tetragonal Fe10B4GaGe (I422) / MVS / calculated band gap E_g: 0.00 eV
orthorhombic GaTaO4 (Pnc2), (1 1 0) slab, thickness t = 8.5 Å / HISS / calculated band gap E_g: 5.89 eV [measured: bulk GaTaO4 (P2/c): band gap = 4.61 eV (powder, diffuse reflectance)]
monoclinic Ti8Si2C3N (Cm) / LDA / calculated band gap E_g: 0.00 eV
cubic SnHg3S4 (P-43m) / evGW0@PBEsol / calculated band gap E_g: 0.94 eV
IrRhPt4Al8 (P2/m) / vdW-DF-C09 / calculated band gap E_g: 0.00 eV
cubic MgTiZn2 (Fm-3m) / HSE12 / calculated band gap E_g: 0.00 eV
orthorhombic Ru5Pt2 (Immm), (0 1 0) slab, thickness t = 3.8 Å / HSE06 / calculated band gap E_g: 0.00 eV
rhombohedral ordered In0.75Al0.25N (R-3m), (11-20) slab, thickness t = 4.8 Å / PBEsol+D3 / calculated band gap E_g: 0.00 eV
TaAu2Cu, (110) film, ≈8-Å-thick layer / HISS+SOC / calculated band gap E_g: 0.00 eV
tetragonal Sc2HfGa (P4/mmm) / PBEsol / calculated band gap E_g: 0.00 eV
tetragonal ZnCdSi2As4 (I-4) / DD-RSH-CAM / calculated band gap E_g: 1.57 eV
tetragonal Rh4PtAl5 (P4/mmm) / HSE06 / calculated band gap E_g: 0.00 eV
Pt3AuZn4 (P4/mmm) / r2SCAN / calculated band gap E_g: 0.00 eV
NbPt6Ni2, (100) film, about 11 Å thick (on the ordered crystal's own axes), with Ir for the outermost Pt / optB88-vdW / calculated band gap E_g: 0.00 eV
VPdTe4 (Cm), sheet, 2 layers / HSE03 / calculated band gap E_g: 0.00 eV
Zr2CoGe2 (C2/m) / HSE12s / calculated band gap E_g: 0.00 eV
tetragonal Cu4La3SbO4S2Se2 (I4mm) / B3PW91 / calculated band gap E_g: 3.04 eV
cubic CsBH4 (F-43m), (0 0 1) slab, thickness t = 14.4 Å / HSE06 / calculated band gap E_g: 6.67 eV
Cs4RuO4 (I4/m), (100) surface, 12.8 Å film / HISS (remark: not the ground state) / calculated band gap E_g: 2.18 eV
tetragonal La2ScAg (P4mm) / r2SCAN+SOC / calculated band gap E_g: 0.00 eV
tetragonal CaNiSb2 (P4/nmm), (1 0 0) slab, thickness t = 8.6 Å / r2SCAN+rVV10 / calculated band gap E_g: 0.00 eV
anticotunnite Li2O, (0 1 0) slab, thickness t = 4.6 Å / r2SCAN / calculated band gap E_g: 2.88 eV [measured: bulk Li2O (Fm-3m): band gap = 8.0 eV (single crystal)]
orthorhombic Cu2CdSiS2Se2 (Fmm2), (1 1 0) slab, thickness t = 5.5 Å / HISS / calculated band gap E_g: 2.36 eV
trigonal Ba2CdZnO2S2 (P3m1), (11-20) slab, thickness t = 4.1 Å / r2SCAN / calculated band gap E_g: 2.92 eV
La6P5S (C2/m), (010) surface, 18.9 Å film / r2SCAN+D4 / calculated band gap E_g: 0.00 eV
Ir5Pt (Cmmm), (010) surface, 5.8 Å film / HSEsol / calculated band gap E_g: 0.00 eV
tetragonal CuHfP2 (P4/nmm) / r2SCAN / calculated band gap E_g: 0.00 eV
MnPd2In (Fm-3m) / PBEsol+DMFT / calculated band gap E_g: 0.00 eV
trigonal Au3Bi5Sb (P31m), (10-10) slab, thickness t = 17.6 Å / HSE06 / calculated band gap E_g: 0.00 eV
BaLaAu4, (11-20) film, ~7 Å thick, indexed on the ordered crystal's axes, outermost Au replaced by Pt / AM05 / calculated band gap E_g: 0.00 eV
Y4N2STe2 (C2/m) / DD-r2SCANH / calculated band gap E_g: 1.82 eV
Cu4SnPb7 (P-43m) / HISS / calculated band gap E_g: 0.00 eV